HSE06@PBE run on α-AlH3, -0.75% (0001) biaxial strain finished: computed band-gap energy = 3.63 eV [experiment: unstrained AlH3 (R-3c): optical gap 3.72 eV (powder, UV-vis diffuse reflectance absorption edge)]
HSE06@PBE run on RbLaO2 (R-3m) finished: computed band-gap energy = 4.93 eV
RPBE run on RhCuO2 (R-3m, No. 166), cell parameters taken from CuAlO2 finished: computed band-gap energy = 0.86 eV [experiment: unstrained RhCuO2 (3-layer polytype, R-3m): band gap 1.9 eV (powder, absorption edge in diffuse reflectance)]
PBEsol run on TaKO3 (Pm-3m, No. 221), +2.4% (001) biaxial strain finished: computed band-gap energy = 1.94 eV [experiment: unstrained TaKO3 (perovskite, Pm-3m): band gap 3.5 eV]
PBE+D3(BJ) run on Cd2STe (P-4m2, No. 115), -0.75% (001) biaxial strain finished: computed band-gap energy = 0.50 eV
PBEsol run on zinc-blende ZnO, +2.25% (001) biaxial strain, out-of-plane dimension fixed finished: computed band-gap energy = 0.52 eV [experiment: unstrained ZnO (zinc blende, F-43m): band gap 3.27 eV]
HSE06@PBE run on Mg2GeO4 (Fd-3m, No. 227), +0.75% (001) biaxial strain finished: computed band-gap energy = 5.05 eV [experiment: Mg2GeO4 (spinel, Fd-3m): optical gap 5.1 eV (film, spectroscopic ellipsometry)]
GFN1-xTB (tight binding) run on wurtzite BP, +1% (0001) biaxial strain finished: computed band-gap energy = 2.59 eV [experiment: unstrained BP (F-43m): band gap 2.0 eV (298 K)]
GW (G0W0@PBEsol) run on TiMg2SiO6 (R3, No. 146) finished: computed band-gap energy = 5.96 eV
HSE06 run on CuBa2O2Cl (R-3m, No. 166), +1% [0001] uniaxial strain finished: computed band-gap energy = 3.97 eV
HSE06@PBE run on cubic Li2S finished: computed band-gap energy = 4.32 eV
LDA run on InKTe2 (I4/mcm, No. 140), cell parameters taken from TlInTe2 finished: computed band-gap energy = 0.77 eV